DFT results

- PdSn4 (Ccce), +2% biaxial strain in the (001) plane: DFT-r2SCAN (remark: doubtful) density of states within about 0.2 eV of the Fermi energy 0.341 states/eV per atom, energy relative to the unstrained structure 2.779 meV atom⁻¹
- Co2Pt6Ni (Fmmm): EAM (force field) Hill shear modulus 69.80 GPa, E_VRH 191.5 GPa, Voigt-Reuss-Hill Poisson ratio ν_VRH 0.372, longitudinal wave velocity of the polycrystalline aggregate 4.317 km s⁻¹, polycrystalline transverse sound velocity 1.951 km s⁻¹, Debye temperature from elastic wave velocities 274.7 K
- CaHgGe (P4/nmm): SCAN calculated band gap 0.00 eV
- AgFeIr2 (Fm-3m): DFT-HSE06 calculated band gap 0.00 eV
- Cs2CdSnTeSe3 (P21): DFT-HSE06 mass density 4.922 g/cm³, ⟨dNN⟩ 2.866 angstrom, cell parameter a 7.306 angstrom, unit cell dimension b 8.893 angstrom, unit-cell parameter c 8.946 angstrom, ∠(a, c) of the conventional cell 90.44 deg
- FePt (iron platinum) (Pm-3m): EAM (force field) (remark: not the ground state) volume per atom 12.3 Å³/atom; vs experiment: FePt (P4/mmm): volume 13.70 Å³/atom (diffraction)
- Zr2TiBi (Cmcm): SOGGA11 (remark: doubtful: it relaxed to a cell whose proportions differ from the given one's by over 8%) formation energy from the elements -0.27 eV/atom
- Ti5NbCo6 (Immm): BEEF-vdW volume per atom 13.2 Å³/atom
- Pd2Au3In3 (P-62m): MACE-MPA-0 (machine-learned potential) Hill shear modulus 22.20 GPa, E_VRH 61.12 GPa, C11 135.8 GPa, C12 88.68 GPa, C13 70.03 GPa, C33 76.16 GPa
- Mg3HgZnS5 (R3m): DFT-HSE06 volume per atom 22.7 Å³/atom
- Ta2Cr2AlC3 (P63/mmc): PBEsol+SOC density of states within about 0.4 eV of the Fermi energy 0.515 states/eV per atom, largest atomic spin magnetic moment 0.704 Bohr magnetons, maximum absolute local orbital moment 0.003 Bohr magnetons
- Sn4Se3Te, sheet, biaxial in-plane strain ε = +0.75%: DFT-r2SCAN calculated band gap 1.43 eV
- Ti4FeAu (P4/mmm): DFT-PBEsol volume per atom 15.0 Å³/atom
- KGaGeO4 (I-4), -3% uniaxial strain along [110]: CHGNet 0.3.0 (machine-learned potential) volume per atom 17.0 Å³/atom
- Al6Si5 (R-3c), at 20 GPa: SCAN calculated band gap 0.44 eV
- ZrSHCl (R3m): r2SCAN+D3(BJ) directional harmonic mean hole mass ⟨1/mh*⟩⁻¹ 0.877 m_e
- FrRb2TaTe4 (I-42m), I222 order: sX-LDA (remark: doubtful: it includes the strain energy of another functional's geometry) total-energy difference E − E(ordered I-42m) 0.082 meV atom⁻¹
- C2H4FNS (P-1), under an applied pressure of 3 GPa: rev-vdW-DF2 (remark: doubtful: this method may have relaxed the cell to another structure than the given one) volume per atom 9.3 Å³/atom
- FeAlSn (I4mm): LAK (remark: doubtful: the run may have ended in a false, metastable or unconverged electronic or spin state) volume per atom 16.2 Å³/atom
- Ti2Al3Ru3 (R-3m): DFT-PBEsol density of states within about 0.4 eV of the Fermi energy 0.798 states/eV per atom, Hill shear modulus 71.76 GPa, E_VRH 188.7 GPa, C11 282.2 GPa, C12 123.9 GPa, C13 101.0 GPa
- ThCuSbO (P4/nmm): MACE-MPA-0 (machine-learned potential) Hill shear modulus 28.66 GPa, E_VRH 78.71 GPa, C11 169.5 GPa, C12 80.76 GPa, C13 78.14 GPa, C33 128.7 GPa
- Y2MnZn4Ga3 (P-4m2): DFT-PBEsol bulk modulus K 87 GPa
- FeNi6Zn (P4/mmm): MACE-MPA-0 (machine-learned potential) Hill shear modulus 85.96 GPa, E_VRH 223.2 GPa, C11 249.3 GPa, C12 144.9 GPa, C13 153.6 GPa, C33 258.9 GPa
- HfTiS4 (C2/m): LAK (remark: doubtful: it includes the strain energy of another functional's geometry) formation energy from the elements -1.66 eV/atom
- PtPdFe3 (I4mm): DFT-PBEsol density of states within about 0.2 eV of the Fermi energy 0.914 states/eV per atom, spin polarisation in the vicinity of the Fermi level -15.16 %, largest atomic spin magnetic moment 2.828 Bohr magnetons
- PtPd2Tl (P4/mmm): DFT-r2SCAN formation energy from the elements -0.16 eV/atom
- Zn3S2Se (R3m): HSE12s average electron effective mass 0.19 m_e
- Mo3Se2S2Te2 (Cm), under an applied pressure of 3 GPa: DFT-HSE06 calculated minimum direct band gap 1.554 eV, directional harmonic mean hole mass ⟨1/mh*⟩⁻¹ 0.788 m_e
- Sc2Fe2CoAl (C2/m), ε_biax = -2% in the (100) plane: DFT-PBEsol density of states within about 0.2 eV of the Fermi energy 0.756 states/eV per atom, spin polarisation in the vicinity of the Fermi level -8.43 %, largest atomic spin magnetic moment 1.583 Bohr magnetons, energy relative to the unstrained structure 7.294 meV atom⁻¹, mean in-plane normal stress in the tension-positive convention -4.240 GPa
- Rb3CrH6 (Fm-3m): DFT-HSE06 net magnetization 0.30 μB/atom
- In2Ga2PAs3 (F-43m): PET-MAD-S 1.6 (machine-learned potential) total-energy difference E − E(ordered Cmm2) 13.10 meV atom⁻¹
- Ba2SnTe3 (C2/c), ε_biax = +1.5% in the (001) plane: AM05 directional harmonic mean hole mass ⟨1/mh*⟩⁻¹ 1.011 m_e